Simulation summary

optB88-vdW run on NaNb4O5F (P4/mmm, no. 123), biaxial ε∥ = -2%, (001) plane finished: mean density of states in a window of roughly ±0.4 eV centred on EF = 0.242 states/eV per atom, energy difference ΔE with respect to the unstrained lattice = 17.29 meV atom⁻¹, ⟨σ∥⟩ (tension positive) = -11.03 GPa
PBE run on HfTaSi2 (Pmmm, no. 47) finished: density ρ = 10.35 g cm⁻³, mean NN distance = 2.658 Å, a = 3.724 Å, unit-cell parameter b = 3.795 Å, lattice parameter c = 4.719 Å, average Hf-site bond length (12 nearest neighbors) = 2.897 Å
SevenNet-0 (machine-learned potential) run on Mg2TiSiO6 (R-3), R-3 order with 100% unlike pairs finished: compression modulus = 169 GPa
PBE run on ordered Cd0.75Hg0.25Se0.5Te0.5 (P3m1, no. 156) finished: volume per atom = 33 Å³/atom
PET-OMAD-S (machine-learned potential) run on Al4PAs3 (Cc) finished: compression modulus = 71 GPa
PBE run on CuFeV2O7 (C2, no. 5) finished: net magnetic moment μ = 0.5 μB/atom
PW91 run on Li3Au (Fm-3m) finished: compression modulus = 35 GPa
PBE run on ordered K0.5Li0.5HTe (Pm, no. 6), uniaxial strain ∥ [001]: -1.6% finished: largest Li–ligand distance in the first coordination shell = 2.471 Å, mean transverse strain ε_trans = 0.335 %
GFN1-xTB (tight binding) run on Ga5AlN6 (Cm, no. 8) finished: GH = 52.03 GPa, Hill-averaged Young's modulus = 132.5 GPa, Poisson's ratio (Voigt–Reuss–Hill average) = 0.274, Vickers hardness HV from an empirical formula = 7.857 GPa, polycrystalline longitudinal elastic wave velocity vl = 5.807 km s⁻¹, shear sound speed (polycrystalline) = 3.242 km s⁻¹
LDA run on CsCl-type CaPd (remark: doubtful) finished: ⟨vF⟩ = 6.306 10⁵ m/s
LDA run on ZrTi7N4 (Cm) finished: mean density of states in a window of roughly ±0.4 eV centred on EF = 0.528 states/eV per atom
HSE06@PBE run on GaSbSe3, 2D form finished: calculated direct band gap = 1.602 eV
PBE run on LiHgP (F-43m, no. 216) (remark: doubtful: the k-mesh, or the interpolation on it, may be too coarse; without LO-TO splitting) finished: ω_max(Γ) = 236 cm^-1
PBEsol run on ordered InTe0.25Se0.25S0.5, 2D form, +2% in-plane uniaxial strain perpendicular to the shortest lattice vector, other dimensions fixed (remark: doubtful) finished: electron affinity χ = 4.5 eV
PBEsol run on PdSe (P42/m) (remark: doubtful: it includes the strain energy of another functional's geometry) finished: formation energy = -0.3 eV per atom
PBEsol run on AgAsF4 (Cmmm, no. 65), at 8 GPa finished: volume per atom = 14 Å³/atom
r2SCAN run on Ta2NbN3 (R32) finished: formation energy = -1.3 eV per atom
PBEsol run on YScIn2Al2N6 (P3m1, no. 156), +1% axial strain along [0001] at fixed cross-section finished: mean NN distance = 2.210 Å, distance from yttrium to the closest atom in its first coordination shell = 2.329 Å, largest Y–ligand distance in the first coordination shell = 2.336 Å
PBE+D3(BJ) run on HfSnS2Se2 (P2/m), +1% biaxial strain in the (100) plane, other dimensions held finished: calculated energy band gap = 0.0 eV
revPBE+D3(BJ) run on BiSb5Se3Te6, 2D form, uniaxially strained by +1.5% along a shortest lattice vector (remark: doubtful) finished: hole conductivity effective mass (directional harmonic mean) = 0.417 mₑ
PBE run on FePt3 (P4/mmm, no. 123), biaxial ε∥ = +0.75%, (001) plane finished: net magnetic moment μ = 0.0 μB/atom [measured: unstrained Fe0.25Pt0.75 (alloy, Fm-3m): saturation moment per atom 0.94 μB (4.2 K, magnetization)]
PBE+U run on Li6TiMn2F18 (P-3m1, no. 164) finished: net magnetic moment μ = 0.2 μB/atom
PBEsol run on ordered W0.5Mo0.5GeSi (Cm, no. 8) finished: mean density of states in a window of roughly ±0.4 eV centred on EF = 0.184 states/eV per atom
PBE run on SnO2 (C2221), on the lattice of TiO2 finished: lowest zone-center optical phonon frequency (negative if imaginary) = -67.62 cm^-1